First-principles data

crystal  space group  case  functional  result  experiment
cubic Ba2O6PbTi  Fm-3m  -  GGA-PBEsol  electron effective mass 0.37 m_e  -
tetragonal N2NbZr  P4/mmm  -  LDA (VWN)  density of states within about 0.2 eV of the Fermi level 0.422 states/eV per atom; mean Fermi velocity 8.842 10⁵ m/s  -
orthorhombic BCo  Pnma  (001) in-plane biaxial strain of -1.5%  CHGNet 0.3.0 (machine-learned potential)  volume 7.7 Å³/atom  unstrained BCo (Pnma): volume 7.86 Å³/atom (diffraction)
tetragonal TaW6  I4/mmm  (001) in-plane biaxial strain of -0.75%  PET-MAD-S 1.6 (machine-learned potential)  energy relative to the unstrained cell 2.326 meV/atom; mean in-plane stress, positive in tension -3.108 GPa  -